{"formula": "tetragonal ScYAl2N4", "sg": "P4mm", "xc": "DFT-PBEsol", "lowest optical phonon frequency at Γ (imaginary shown as negative) [1/cm]": -196.1}
{"formula": "D022 VAl3", "case": "(001) in-plane biaxial strain of +3%, no out-of-plane cell relaxation", "xc": "LAK", "remark": "doubtful", "density of states within about 0.2 eV of the Fermi energy [states/eV per atom]": 0.166}
{"formula": "TiAlN2", "sg": "P4/nmm", "case": "on the lattice of ScAlN2", "xc": "DFT-PBE", "density of states within about 0.2 eV of the Fermi energy [states/eV per atom]": 0.249}
{"formula": "rhombohedral RuMo", "sg": "R-3m", "case": "in the RuNi lattice", "xc": "DFT-PBEsol", "ab-plane ρ × λ [10⁻¹⁶ Ω m²]": 3.311, "ρλ along the c-axis [10⁻¹⁶ Ω m²]": 5.047}
{"formula": "trigonal BAlPSb", "sg": "P3m1", "xc": "DFT-PBEsol", "transverse elastic wave velocity in the polycrystal [km s⁻¹]": 3.767, "Debye characteristic temperature from elastic data [K]": 463.1}
{"formula": "L12 NaPb3", "xc": "PET-OMAD-S (machine-learned potential)", "lowest optical phonon frequency at Γ (imaginary shown as negative) [1/cm]": 37.26}
{"formula": "trigonal ordered Sn0.25Si0.75", "sg": "P3m1", "xc": "DFT-PBEsol", "VRH shear modulus G [GPa]": 41.93, "modulus of elasticity (Hill average) [GPa]": 105.7, "elastic constant C11 [GPa]": 130.5, "elastic constant C12 [GPa]": 51.95, "elastic constant C13 [GPa]": 32.43, "elastic constant C33 [GPa]": 168.4}
{"formula": "tetragonal AlCo2Ag", "sg": "P4/mmm", "xc": "DFT-PBEsol", "density [g/cm^3]": 8.352, "average nearest-neighbor distance ⟨dNN⟩ [Å]": 2.603, "lattice parameter a [Å]": 3.708, "cell length c [Å]": 3.654, "average nearest-neighbor distance at the 12-coordinate Al site [Å]": 2.609}
{"formula": "tetragonal Li2CN2", "sg": "I4/mmm", "case": "+1% axial strain in the [001] direction", "xc": "DFT-PBEsol", "aggregate compressional wave velocity VP [km s⁻¹]": 6.907, "transverse elastic wave velocity in the polycrystal [km s⁻¹]": 3.302, "Debye characteristic temperature from elastic data [K]": 487.7}
{"formula": "rhombohedral C", "sg": "R-3m", "xc": "optB88-vdW", "atomic volume [Å^3/atom]": 9, "observed": "C (Fd-3m): volume = 5.67 Å³/atom (diffraction)"}
{"formula": "ScC2", "sg": "P6/mmm", "xc": "WC", "atomic volume [Å^3/atom]": 8}
{"formula": "tetragonal ordered Ga0.5In0.5N", "sg": "I-42d", "xc": "DFT-PBEsol", "hole effective mass mh* harmonically averaged over directions [m_0]": 0.165, "VRH shear modulus G [GPa]": 75.46, "modulus of elasticity (Hill average) [GPa]": 195.4, "elastic constant C11 [GPa]": 220.3, "elastic constant C12 [GPa]": 129.9}
{"formula": "RuIrAlCu", "sg": "P3m1", "xc": "DFT-PBEsol", "E_f [eV per atom]": -0.1}
{"formula": "Pt2Mo-type VNi2", "xc": "WC", "density of states within about 0.2 eV of the Fermi energy [states/eV per atom]": 0.842, "average vF [10⁵ m/s]": 3.534}
{"formula": "tetragonal ZnF2", "case": "P = 8 GPa", "xc": "DFT-HSE06", "calculated smallest direct gap [eV]": 6.149, "observed": "ZnF2 (P42/mnm) at ambient pressure: band gap = 7.0 eV"}
{"formula": "cubic ordered Nb0.5Ta0.5Mo", "sg": "Fm-3m", "xc": "DFT-PBEsol", "lowest optical phonon frequency at Γ (imaginary shown as negative) [1/cm]": 188.5, "e-ph coupling constant": 0.264, "electronic mean free path ℓ at 300 K [nm]": 16.40}
{"formula": "Y2ScInN4", "sg": "R-3m", "xc": "DFT-PBEsol", "average electron effective mass [m_0]": 0.39}
{"formula": "beta-cristobalite-type GeO2", "sg": "I-42d", "xc": "DFT (LDA)", "remark": "doubtful", "hole effective mass mh* harmonically averaged over directions [m_0]": 2.761}
{"formula": "InAlP2", "sg": "P3m1", "case": "-1.6% biaxial strain in the (0001) plane", "xc": "HSE06@PBE", "calculated band gap Eg [eV]": 2.0, "observed": "In0.5Al0.5P (zincblende random alloy, F-43m): smallest direct gap = 2.6 eV (film, low-temperature optical absorption)"}
{"formula": "VWGe4", "sg": "P4/mmm", "xc": "MACE-MPA-0 (machine-learned potential)", "VRH shear modulus G [GPa]": 105.4, "modulus of elasticity (Hill average) [GPa]": 251.0, "elastic constant C11 [GPa]": 250.9, "elastic constant C12 [GPa]": 94.88, "elastic constant C13 [GPa]": 62.34, "elastic constant C33 [GPa]": 277.2}
{"formula": "MAX-phase Ti2CGe", "case": "P = 6 GPa", "xc": "vdW-DF-cx", "remark": "doubtful", "density of states within about 0.2 eV of the Fermi energy [states/eV per atom]": 0.373}
{"formula": "trigonal AlB2N2P", "sg": "P3m1", "case": "under biaxial strain of -1% in the (0001) plane", "xc": "DFT-r2SCAN", "energy relative to the unstrained structure [meV per atom]": 3.047, "mean biaxial stress (tension positive) [GPa]": -5.163}
{"formula": "rock-salt YS", "sg": "Fm-3m", "case": "at 1 GPa", "xc": "DFT-PBEsol", "atomic volume [Å^3/atom]": 20, "observed": "YS (Fm-3m) at ambient pressure: volume = 20.65 Å³/atom (diffraction)"}
{"formula": "tetragonal BInN2", "sg": "I-42d", "xc": "rev-vdW-DF2", "atomic volume [Å^3/atom]": 10}